Calculated properties

| Compound | Space group | Case | Method | Remark | Result | observed |
|---|---|---|---|---|---|---|
| Ca2IrCdC | No. 123 | - | PBEsol | - | density of electronic states g(E) within roughly 0.2 eV on either side of the Fermi level 0.439 states/eV per atom; arithmetic mean of the Voigt and Reuss shear moduli 46.83 GPa; polycrystalline Young's modulus (Hill) 118.0 GPa; elastic stiffness c11 141.2 GPa; elastic stiffness c12 9.62 GPa; elastic stiffness c13 32.56 GPa | - |
| SrCO3 | P21/m | - | MACE-MPA-0 (machine-learned potential) | - | arithmetic mean of the Voigt and Reuss shear moduli 24.06 GPa; polycrystalline Young's modulus (Hill) 63.64 GPa; largest normal-mode wavenumber at the simulation cell's Brillouin-zone center 1418 cm⁻¹; VRH Poisson's ratio 0.323; polycrystalline longitudinal elastic wave velocity vl 5.125 km s⁻¹; transverse elastic wave velocity in the polycrystal 2.622 km s⁻¹ | SrCO3 (Pnma): shear modulus = 31 GPa (Brillouin scattering), longitudinal speed of sound = 5.3 km/s (isotropic average from Brillouin elastic constants), transverse speed of sound = 2.8 km/s (isotropic average from Brillouin elastic constants) |
| AlGa3GeAs2Se | No. 8 | - | PBEsol | - | transverse elastic wave velocity in the polycrystal 2.754 km s⁻¹; Debye characteristic temperature from elastic data 319.6 K | - |
| Ga3N2As | No. 156 | +1% biaxial strain parallel to (10-10) | r2SCAN | - | computed E_gap 0.0 eV | - |
| In4AlSb5 | No. 160 | - | PET-OMat-S (machine-learned potential) | - | arithmetic mean of the Voigt and Reuss shear moduli 17.91 GPa; polycrystalline Young's modulus (Hill) 46.89 GPa; elastic stiffness c11 68.84 GPa; elastic stiffness c12 29.98 GPa; elastic stiffness c13 23.66 GPa; elastic stiffness c33 76.71 GPa | - |
| HfAuAgZn | No. 216 | - | HSE06 | without LO-TO splitting | highest-frequency Γ mode without LO–TO splitting 141 cm⁻¹ | - |
| Pd4Ag3 | No. 139 | - | PBEsol | - | computed E_gap 0.0 eV | - |
| Ag2Sc2SSe3 | No. 5 | - | SG4 | - | V/N 25 A^3/atom | - |
| ScTi2B6 | No. 191 | - | LAK | - | formation energy -1.0 eV/atom | - |
| Ga4TeSe2S | No. 6 | - | HSE06+D3(BJ) | doubtful | electron effective mass 0.28 m_e | - |
| AlInTeS5 | No. 1 | - | PET-MAD-S 1.6 (machine-learned potential) | - | VRH Poisson's ratio 0.214; polycrystalline longitudinal elastic wave velocity vl 2.880 km s⁻¹; transverse elastic wave velocity in the polycrystal 1.737 km s⁻¹; Debye characteristic temperature from elastic data 189.5 K | - |
| La3CoSn | No. 221 | +1.6% biaxial strain in (111), no Poisson relaxation | HISS+SOC | - | computed E_gap 0.0 eV | - |
| K2TaNbO6 | No. 146 | - | HSE06 | doubtful: it includes the strain energy of another functional's geometry | mixing energy relative to KNbO3 and KTaO3 in the R-3 structure 1.340 meV/atom | - |
| Sr2Zn2OSe2F2 | No. 139 | - | r2SCAN+D4 | - | V/N 17 A^3/atom | - |
| SnPdTe3S | Cm | - | PBEsol+DMFT | - | maximum PM-phase persistent d-shell moment 0.015 Bohr magnetons; instantaneous d-shell moment (maximum over sites) 0.870 Bohr magnetons; quasiparticle mass enhancement 1/Z 1.012 | - |
| CaSc2ZrO6 | No. 146 | - | LDA | doubtful: it includes the strain energy of another functional's geometry | formation energy -3.8 eV/atom | - |